1. rhombohedral Ga3GeTe2 (R3m): r2SCAN+rVV10 calculated band gap 0.00 eV
2. cubic Pd3Ag intermetallic (Pm-3m): r2SCAN calculated band gap 0.00 eV
3. tetragonal LiBaAgSnS4 (I-4): r2SCAN+rVV10 calculated band gap 1.78 eV
4. orthorhombic Pd4Te (palladium telluride) (Fdd2): r2SCAN calculated band gap 0.00 eV
5. orthorhombic GaSBr (Pca21): HSE06+D3 calculated band gap 3.88 eV
6. triclinic Cs2CuAlCl5F (P-1): HSE06 calculated band gap 4.83 eV
7. Rb2NaRuBr6 (I4/m): r2SCAN+rVV10 calculated band gap 0.57 eV
8. hexagonal WSi2N4 (P63/mmc): evGW0 calculated band gap 2.82 eV
9. Pd6AsS (Pmc21): HSEsol calculated band gap 0.00 eV
10. takedaite (tricalcium diborate): r2SCAN0 calculated band gap 7.93 eV
11. sulvanite Cu3VS4 (P-43m): r2SCANh calculated band gap 1.86 eV [experimental value: band gap 1.3 eV (infrared absorption edge)]
12. orthorhombic La4Bi2MgO4 (lanthanum bismuth magnesium oxide) (Cmce): HSE06 calculated band gap 0.81 eV
13. tetragonal Nb5H4S2 (I4/mmm): PBEsol calculated band gap 0.00 eV
14. monoclinic TlCu3S2 (thallium copper sulfide) (C2/m): HSE06 calculated band gap 1.16 eV
15. orthorhombic selenium(IV) oxide (Pbcm): DD-RSH-CAM with spin-orbit coupling calculated band gap 6.25 eV
16. tetragonal ZnBeGe2N4 (I-4): DD-RSH-CAM with spin-orbit coupling calculated band gap 4.27 eV
17. Pt2AsP3 (P21): HSE06 calculated band gap 1.30 eV
18. Ba3PO2N2H (Pnma): r2SCAN calculated band gap 2.75 eV
19. rhombohedral TlAl3(BO3)4 (R32): HSE06 calculated band gap 3.30 eV
20. tetragonal NaCaOF (P4/mmm): r2SCAN calculated band gap 4.19 eV
21. monoclinic Li3BaCaPN4 (P21): an optimally tuned hybrid with spin-orbit coupling calculated band gap 3.58 eV
22. monoclinic uranyl sulphate (C2/m): HSE06 calculated band gap 4.09 eV
23. orthorhombic HgZn2Si3As6 (I212121): DD-RSH-CAM with spin-orbit coupling calculated band gap 1.46 eV
24. tetragonal Co3Pd intermetallic (P4/nmm): r2SCAN calculated band gap 0.00 eV